C14H14O2S2 (P-1): calculated and measured properties

### Volume
| source | value | notes |
|---|---|---|
| r2SCAN+rVV10 | 9.67 Å³/atom | calculated |
| measured | 10.43 Å³/atom | 298 K, diffraction |